Computed values

ZnN2O6 [Pa-3] (+3% uniaxial strain along [111]) was studied in PET-MAD-S 1.6+D3(BJ) (machine-learned potential), where its E_strain equals 1.863 meV per atom and its uniaxial normal stress (compression negative) equals 1.780 GPa.

Within GGA-PBE, WC-type TaC [#187] (at p = 3 GPa) is found to have a density of states within about 0.2 eV of the Fermi energy of 0.799 states/eV per atom and a mean carrier speed at the Fermi energy of 3.773 10⁵ m/s.

Within GGA-PBE, rhombohedral ordered Mg0.2Cd0.2Zn0.6O [#160] (+3% biaxial strain parallel to (10-10), zero out-of-plane strain) is found to have an E_strain of 18.23 meV per atom and a mean biaxial stress (tension positive) of 7.191 GPa.

Within GGA-PBE, monoclinic ordered SnS0.8Se0.2 [#12] is found to have a calculated energy band gap of 0.00 eV. Measurements on SnS0.8Se0.2 (alloy, orthorhombic, Pnma) find a smallest direct gap of 1.2 eV (film, UV-Vis transmission).

Within PET-OMat-S (machine-learned potential), Co3Au3Sb2 [P4mm] is found to have a volume of 16.9 Å^3/atom.

Within r2SCAN meta-GGA, Ge5Si3 [P3m1] is found to have a volume of 21.7 Å^3/atom.

CoCu2 [P-3m1] (at 4 GPa) was studied in WC, where its density of states within about 0.2 eV of the Fermi energy equals 0.766 states/eV per atom, its mean carrier speed at the Fermi energy equals 3.929 10⁵ m/s, its spin polarization around the Fermi energy equals -52.72 % and its maximum site-projected spin moment equals 1.478 μ_B.

trigonal ordered CuGa0.5Al0.5O2 [#164] ((0001)-plane biaxial strain: +1%) was studied in r2SCAN meta-GGA, where its lowest zone-center optical phonon frequency (negative if imaginary) equals 62.77 cm⁻¹.

Within SevenNet-l3i5 (machine-learned potential), YCrO3 [Pnma] (remark: not the ground state) is found to have a lowest zone-center optical phonon frequency (negative if imaginary) of 95.42 cm⁻¹.

Within GFN1-xTB (tight binding), Mo3WS8 [Pmm2] (remark: doubtful: it relaxed to a cell whose proportions differ from the given one's by over 8%) is found to have an electron band mass of 0.83 mₑ.

Within GGA-PBEsol, InScAlN3 [P3m1] is found to have a volume of 10.7 Å^3/atom.

Within EAM (force field), AgCuAl2 [P4mm] (-1.5% uniaxial strain along [100]) is found to have a volume of 15.6 Å^3/atom.